DFT results

Crystal; Symmetry; System; lab value; Functional; Remark; Result
pyrite-type GeN2; Pa-3; -; -; HSE06; -; "calculated widest band gap in the vicinity of the Fermi level 3.875 eV; calculated occupied-unoccupied gap 3.875 eV"
GaAl5P6; P-4m2; Zn substitutional on Al (site 3 of 3), 1 out of 20; -; HSE06; -; "calculated widest band gap in the vicinity of the Fermi level 1.998 eV; calculated occupied-unoccupied gap 0.000 eV"
InN; F-43m; Te substituting for In, 1 in 16; undoped InN (zincblende, F-43m): band gap = 0.61 eV (direct); r²SCAN+rVV10; -; "calculated widest band gap in the vicinity of the Fermi level 0.670 eV; calculated occupied-unoccupied gap 0.000 eV"
Ga3AlN2P2; P1; -; -; HSE06; -; "calculated widest band gap in the vicinity of the Fermi level 0.205 eV; calculated occupied-unoccupied gap 0.205 eV"
Al8P6AsSb; Amm2; Ge substitutional on As, 1 out of 4; -; HSE06; -; "calculated widest band gap in the vicinity of the Fermi level 0.792 eV; calculated occupied-unoccupied gap 0.000 eV"
Ca3ZnO4; Pmn21; F substitutional on O (site 3 of 3), 1 out of 16; -; r²SCAN+D4; -; "calculated widest band gap in the vicinity of the Fermi level 2.664 eV; calculated occupied-unoccupied gap 0.000 eV"
In4Ga3AlN8; Cmm2; As substituting for N (next to 3 Ga and 1 In), 1 in 16; -; HSE06; -; "calculated widest band gap in the vicinity of the Fermi level 0.681 eV; calculated occupied-unoccupied gap 0.681 eV"
RbK2I3; P-3m1; neutral antisite Rb on the K sublattice, supercell of 24 atoms; -; r2SCAN; -; "calculated widest band gap in the vicinity of the Fermi level 4.532 eV; calculated occupied-unoccupied gap 4.532 eV"
CdZn5Se3Te3; Cm; Sb substitutional on Se (site 2 of 3), 1 out of 9; -; DD-RSH-CAM; -; "calculated widest band gap in the vicinity of the Fermi level 1.214 eV; total spin magnetic moment of the cell 1 μB; largest on-site spin moment 0.223 μB"
scheelite ZrGeO4; -; -; -; M05; -; "calculated widest band gap in the vicinity of the Fermi level 6.731 eV; calculated occupied-unoccupied gap 6.731 eV"
Pt3Se4Te2; -; vanadium substitutional on Pt (next to 3 Se and 3 Te) in a sheet, 1 out of 9; -; r2SCAN; -; "calculated widest band gap in the vicinity of the Fermi level 0.333 eV; calculated occupied-unoccupied gap 0.302 eV"
GeSi3; P31m; -; -; r2SCAN; -; "calculated widest band gap in the vicinity of the Fermi level 0.617 eV; calculated occupied-unoccupied gap 0.617 eV"
Ag6SiSO8; I41/amd; Cd substitutional on Ag (4-fold site), 1 out of 12; -; HSE06; -; "calculated widest band gap in the vicinity of the Fermi level 0.967 eV; calculated occupied-unoccupied gap 0.000 eV"
Hf3ZrTiSe10; -; nanosheet; -; r²SCAN+D3(BJ)-ATM; -; "calculated widest band gap in the vicinity of the Fermi level 0.456 eV; calculated occupied-unoccupied gap 0.456 eV"
MgS; F-43m; neutral missing Mg atom, supercell of 54 atoms; -; PBEsol; -; "calculated widest band gap in the vicinity of the Fermi level 2.877 eV; calculated occupied-unoccupied gap 0.000 eV"
Bi2InS4Cl; C2/m; Si substitutional on Bi, 1 out of 6; -; LDA; doubtful; calculated widest band gap in the vicinity of the Fermi level 0.573 eV
zircon-type ScVO4; -; -; optical gap = 3.49 eV (77 K, lowest band of the luminescence excitation spectrum); r²SCAN+D3(BJ); -; "calculated widest band gap in the vicinity of the Fermi level 3.028 eV; calculated occupied-unoccupied gap 3.028 eV"
Ga2Al3BN6; R3; neutral antisite Al on the B sublattice, supercell of 48 atoms; -; r2SCAN; -; "calculated widest band gap in the vicinity of the Fermi level 4.046 eV; calculated occupied-unoccupied gap 4.046 eV"
Hf2Sn2S5Se3; Pm; Cl substitutional on S (site 2 of 5), 1 out of 10; -; HSE06+D3(BJ); -; "calculated widest band gap in the vicinity of the Fermi level 1.282 eV; calculated occupied-unoccupied gap 0.000 eV"
InGa5Al2N8; C222; neutral H interstitial, 32-atom cell; -; MS-PBEl; -; "calculated widest band gap in the vicinity of the Fermi level 1.853 eV; calculated occupied-unoccupied gap 0.000 eV"
MgAl2O4; I41/amd; Cd substitutional on Mg, 1 out of 4; -; HSE06; -; "calculated widest band gap in the vicinity of the Fermi level 6.005 eV; calculated occupied-unoccupied gap 6.005 eV"
TlCdCl3; Imma; Zn substitutional on Tl, 1 out of 6; -; HLE17; -; "calculated widest band gap in the vicinity of the Fermi level 2.943 eV; calculated occupied-unoccupied gap 0.000 eV"
Sc2HfSiO7; Cm; -; -; HSE06; -; "calculated widest band gap in the vicinity of the Fermi level 6.413 eV; calculated occupied-unoccupied gap 6.413 eV"
LiNbO2; P63/mmc; -; -; r²SCANh; -; "calculated widest band gap in the vicinity of the Fermi level 2.477 eV; calculated occupied-unoccupied gap 2.408 eV"
In5Ga3Se8; Pm; S substitutional on Se (site 8 of 8), 6.25% S doping; -; HSE06+D3(BJ); doubtful: differences from other cells or methods may come from unequal k-meshes, smearings or other settings; "calculated widest band gap in the vicinity of the Fermi level 1.242 eV; calculated occupied-unoccupied gap 1.242 eV"
YAlGeO5; Pbam; -; -; AM05; -; "calculated widest band gap in the vicinity of the Fermi level 4.102 eV; calculated occupied-unoccupied gap 4.102 eV"
SrTiF6; Fm-3m; Bi substituting for Ti, 1 in 4; -; HSE06; -; "calculated widest band gap in the vicinity of the Fermi level 2.851 eV; calculated occupied-unoccupied gap 1.534 eV; total spin magnetic moment of the cell 1 μB; largest on-site spin moment 0.261 μB"
rutile GeO2; P42/mnm; Ir substituting for Ge, 1 in 16; undoped GeO2 (rutile, P42/mnm): optical gap = 5.35 eV (direct-allowed transition); HSE06; doubtful; calculated widest band gap in the vicinity of the Fermi level 1.887 eV
α-AgGaO2; R-3m; Hf substituting for Ga, 14.3% Hf; undoped AgGaO2 (3-layer polytype, R-3m): band gap = 2.5 eV (powder, diffuse reflectance); HSE06; -; "calculated widest band gap in the vicinity of the Fermi level 1.821 eV; calculated occupied-unoccupied gap 0.000 eV"
Y2OS2; P21/c; As substitutional on S (5-fold site), 1 out of 16; -; HSE06; -; "calculated widest band gap in the vicinity of the Fermi level 1.504 eV; calculated occupied-unoccupied gap 1.340 eV; total spin magnetic moment of the cell 1 μB; largest on-site spin moment 0.316 μB"
BeGaAlSe4; I-4; -; -; HSE06; -; "calculated widest band gap in the vicinity of the Fermi level 2.785 eV; calculated occupied-unoccupied gap 2.785 eV"
delafossite CuInO2; -; Rh substitutional on In, 1 out of 7; -; HSE06; -; "calculated widest band gap in the vicinity of the Fermi level 1.953 eV; calculated occupied-unoccupied gap 1.953 eV"